Calculated properties

When Y₂PdMn₃Al₄ (space group P-4m2, No. 115) is calculated with DFT (PBEsol), the volume is 18 Å³/atom.

We ran DFT (r2SCAN) on Al₃GaSe₆ (space group Cm, No. 8) (-1.5% biaxial strain in the (001) plane) and found that its hole mass (harmonic mean over directions) is 0.506 m_e, its energy relative to the unstrained cell is 2.896 meV/atom and its mean in-plane stress, positive in tension is -1.077 GPa.

We ran r2SCAN+D3(BJ) on PtNb2Te6 (space group C2/m) and found that its lattice constant a is 14.30 Å, its lattice constant b is 3.713 Å, its lattice constant c is 9.225 Å, its density is 8.023 g/cm³, its mean distance to the nearest neighbour is 2.722 Å and its β of the conventional cell is 104.3 °.

When MgHg₂ZnTe₄ (space group R3m, No. 160) (R3m order with 30% unlike pairs) is calculated with PBEsol+D3 (remark: doubtful: it includes the strain energy of another functional's geometry), the energy of formation is -0.3 eV/atom.

When FeCoAl₂ (space group P4/mmm, No. 123) is calculated with SevenNet-0 (machine-learned potential), the lowest optical phonon at the zone centre (negative if imaginary) is 170.7 cm⁻¹.

When Ti₂NbSe₃Te₃ (space group P3m1, No. 156) is calculated with v2-sregTM, the density of states within about 0.2 eV of the Fermi level is 0.553 states/eV per atom.

When Be2Zn2S3Se (space group P3m1) is calculated with PET-MAD-S 1.6 (machine-learned potential), the shear modulus (Hill average) is 43.35 GPa, the Young's modulus (Hill average) is 109.8 GPa, the elastic constant C11 is 133.6 GPa, the elastic constant C12 is 52.19 GPa, the elastic constant C13 is 40.45 GPa and the elastic constant C33 is 171.8 GPa.

When CoNiV₂As₄ (space group P-3m1, No. 164) is calculated with DFT (PBEsol), the energy of formation is -0.4 eV/atom.

When IrPtNi3Al5 (space group P4mm) (-1.2% biaxial strain in the (001) plane) is calculated with SevenNet-l3i5 (machine-learned potential), the volume is 13 Å³/atom.

We ran PET-OMat-S (machine-learned potential) on Fe₅Ir₄ (space group I4/mmm, No. 139) (remark: not the ground state) and found that its volume is 13 Å³/atom.

We ran SOGGA on NbPt2 (space group Immm) and found that its energy of formation is -0.7 eV/atom.

When MgPd6Ga (space group P4/mmm) is calculated with vdW-DF2, the volume is 17 Å³/atom.

We ran hybrid DFT (HSE06) on Mg₄Ir₈Al₃Si (space group Pm-3m, No. 221) (remark: doubtful) and found that its density of states within about 0.4 eV of the Fermi level is 0.192 states/eV per atom.

We ran DFT (PBEsol) on AuGaSTe (space group Cc) and found that its hole mass (harmonic mean over directions) is 0.508 m_e.

When Zr₃In (space group P6₃/mmc, No. 194) is calculated with DFT (PBEsol), the computed band gap is 0.0 eV.

We ran rVV10 on C₂₈F₁₄S₂ (space group P-1, No. 2) and found that its volume is 12 Å³/atom.

When Ta2Mo8AlNi (space group P-1) is calculated with DFT (PBEsol), the volume is 15 Å³/atom.

We ran DFT (PBEsol) on Al4MnCu (space group P4/mmm) (on the lattice of Ti4MnCu) and found that its density of states within about 0.2 eV of the Fermi level is 0.628 states/eV per atom, its spin polarisation near the Fermi level is -31.15 % and its largest spin moment on one atom is 1.616 μB.

We ran SevenNet-l3i5 (machine-learned potential) on Sc₃TiSn₂N₂ (space group P3m1, No. 156) and found that its shear modulus (Hill average) is 52.15 GPa, its Young's modulus (Hill average) is 135.9 GPa, its elastic constant C11 is 184.5 GPa, its elastic constant C12 is 91.47 GPa, its elastic constant C13 is 75.77 GPa and its elastic constant C33 is 184.1 GPa.

We ran DFT (r2SCAN) on CrN (chromium nitride) (space group I4/mmm, No. 139) (-3% uniaxial strain along [100], other dimensions held) and found that its density of states within about 0.4 eV of the Fermi level is 0.121 states/eV per atom, its largest spin moment on one atom is 2.498 μB, its energy relative to the unstrained cell is 16.08 meV/atom and its uniaxial stress, positive in tension is -18.46 GPa. When unstrained CrN (NaCl type) is measured, the ordered moment is 2.4 μB (for Cr, low temperature, neutron diffraction).

When SnNi3S4 (space group P-43m) is calculated with vdW-DF-C09, the volume is 17 Å³/atom.

When NaCl-type strontium oxide is calculated with rev-vdW-DF2, the Poisson's ratio (Hill average) is 0.225, the longitudinal speed of sound in a polycrystal is 5.850 km/s, the transverse speed of sound in a polycrystal is 3.486 km/s and the elastic Debye temperature is 442.2 K. As measured, it has a Poisson's ratio of 0.235 (isotropic average of measured elastic constants), a longitudinal speed of sound of 5.674 km/s (300 K, Hill average of single-crystal elastic constants), a transverse speed of sound of 3.435 km/s (rock salt, single crystal, 298 K, Hill average from single-crystal constants, ultrasonic pulse) and a Debye temperature of 437.8 K (rock salt, 298 K, from elastic constants, Hill average of single-crystal elastic constants, ultrasonic pulse).

When VSn₂Se₆ (space group C2/m, No. 12) (+3% uniaxial strain along [010]) is calculated with r2SCAN+D3(BJ), the density of states within about 0.2 eV of the Fermi level is 0.314 states/eV per atom, the spin polarisation near the Fermi level is 69.66 %, the largest spin moment on one atom is 1.480 μB, the energy relative to the unstrained cell is 5.414 meV/atom and the uniaxial stress, positive in tension is 2.385 GPa.

We ran hybrid DFT (HSE06) on MgCdHg₂Te₄ (space group R3m, No. 160) and found that its computed smallest direct gap is 0.709 eV.